DFT results

## trigonal ordered Ge0.5SiSn0.5C in P3m1, No. 156
PET-OMat-S (machine-learned potential) results
incompressibility: 109 GPa

## Si5C4Ge in Cm, Ga substituting for Si (site 2 of 5), 1 in 15
PBE results
remark: doubtful: the k-mesh, or the interpolation on it, may be too coarse
electronic density of states near the Fermi level (within about 0.4 eV): 0.050 states/eV per atom

## monoclinic Y2Th6P15Cl in Cm, No. 8
optB88-vdW results
remark: doubtful: the average over energy may be far from the value at the Fermi level itself, and can even change the other way
electronic density of states near the Fermi level (within about 0.4 eV): 0.187 states/eV per atom

## monoclinic Ba3Pb2Ge7 in C2/m, No. 12
PET-OMAD-S (machine-learned potential) results
average volume per atom: 26.4 Å^3/atom

## InScSe3 in P63/mmc, (11-20) surface, 4.3 Å film
PBEsol results
valence band maximum below the vacuum level: 5.68 eV

## β-GaSe in P63/mmc
r2SCAN+D3(BJ) results
calculated band gap: 1.33 eV
measured: band gap = 2.0 eV

## Janus SnSSe, V_S^{×}, 27-atom cell, from the pure elements
LDA results
remark: doubtful: it includes the strain energy of another functional's geometry
defect formation enthalpy ΔHf: 1.76 eV

## cubic PdSi in P2_13, No. 198
r²SCAN results
electronic density of states near the Fermi level (within about 0.4 eV): 0.356 states/eV per atom

## cubic NbGe3 in Pm-3n, No. 223, Ge_Nb^{×}, 32-atom cell, Nb-rich
PBE results
defect formation enthalpy ΔHf: 0.38 eV

## trigonal WTaSeTe3 in P3m1, No. 156, vanadium-on-W substitution, 1 in 4
rev-vdW-DF2 results
remark: doubtful
electronic density of states near the Fermi level (within about 0.4 eV): 0.567 states/eV per atom

## (110) zinc-blende HgSe surface in F-43m, No. 216, 4.3 Å film
PET-OMAD-S (machine-learned potential) results
E_surf: 0.15 J/m2

## monoclinic PtCu3 in C2/m, No. 12
PBEsol results
lattice parameter a: 8.550 Å
unit-cell parameter b: 2.715 Å
lattice parameter c: 4.371 Å
crystallographic density Dx: 12.95 g cm⁻³
⟨dNN⟩: 2.540 Å
angle between the a and c axes of the conventional cell: 102.9 °

## (100) orthorhombic CoPdNiSi6 surface in Imm2, No. 44, 3.8 Å film
r²SCAN results
remark: doubtful
electronic density of states near the Fermi level (within about 0.2 eV): 0.283 states/eV per atom

## trigonal LiCl in P3m1, No. 156, Se_Cl, 1 in 18
TASK results
calculated maximum bandgap in the neighbourhood of the Fermi energy: 5.886 eV
calculated electronic gap between occupied and empty levels: 1.423 eV
measured: undoped LiCl (rock-salt, Fm-3m): band gap = 9.5 eV (approximate)

## (010) orthorhombic SnSi5 surface in Imm2, No. 44, 17.8 Å film, hydrogen-capped
PBE results
remark: doubtful: it includes the strain energy of another functional's geometry
surface energy referenced to the bulk and molecular H2: 0.147 J/m2

## tetragonal ThRu2Ge2 in I4/mmm, No. 139
PBEsol results
electronic density of states near the Fermi level (within about 0.4 eV): 0.487 states/eV per atom

## NiCuAl2 in P4/mmm, (110) surface, 4.1 Å film
PBEsol results
work function: 4.76 eV

## (010) orthorhombic AuCuSn2 surface in Imm2, No. 44, 15.7 Å film
r²SCAN results
work function: 4.61 eV

## Ga5As4Sb in Imm2
PET-OMat-S (machine-learned potential) results
Voigt–Reuss–Hill shear modulus: 36.12 GPa
isotropic Young's modulus in the Voigt–Reuss–Hill (VRH) scheme: 88.90 GPa

## (11-20) rhombohedral NbSiC2 surface in R3m, No. 160, 9.6 Å film
r²SCAN results
electronic density of states near the Fermi level (within about 0.2 eV): 0.282 states/eV per atom

## rock-salt TaC in Fm-3m, (001) surface, 13.4 Å film
LDA results
calculated band gap: 0.00 eV

## CuIn2O4 in Fd-3m, neutral O interstitial, 28-atom cell
PBE results
largest displacement magnitude among host-lattice atoms: 0.367 Å

## orthorhombic KHg2 in Imma, No. 74, La_K, 1 in 8
PET-OMAD-S (machine-learned potential) results
energy of substitution: -0.32 eV

## (100) orthorhombic Ti2CoNiSi2 surface in Pmn2_1, No. 31, 7.3 Å film
PBE results
⟨dNN⟩: 2.346 Å
height difference between the highest and lowest nuclei in the film: 5.948 Å
shortest interatomic contact: 2.251 Å